Calculated properties

- O<sub>8</sub>Sn<sub>2</sub>TaV [Immm, No. 71]: r2SCAN+rVV10 volume 11.5 Å^3/atom
- Fe<sub>3</sub>Ir [P6<sub>3</sub>/mmc, No. 194]: DFT (r2SCAN) volume 11.0 Å^3/atom
- Ga<sub>3</sub>SnSr<sub>2</sub>Zn<sub>4</sub> [P-4m2, No. 115], under biaxial strain of +1.2% in the (110) plane: DFT-PBEsol volume 21.1 Å^3/atom
- Y2CrAlO6 [P4/mmm]: DFT-PBEsol (remark: not the ground state) volume 10.3 Å^3/atom
- UCr2 [Fd-3m]: DFT (LDA) volume 13.9 Å^3/atom
- chalcopyrite CuGaS<sub>2</sub>: DFT-PBEsol volume 18.6 Å^3/atom [measured: volume 18.72 Å³/atom (diffraction)]
- Ag<sub>7</sub>Mg [Fmmm, No. 69]: rMS-RPBEl volume 17.4 Å^3/atom
- Ag<sub>2</sub>Pt<sub>5</sub>Zr [I4/mmm, No. 139]: DFT-PBEsol volume 15.9 Å^3/atom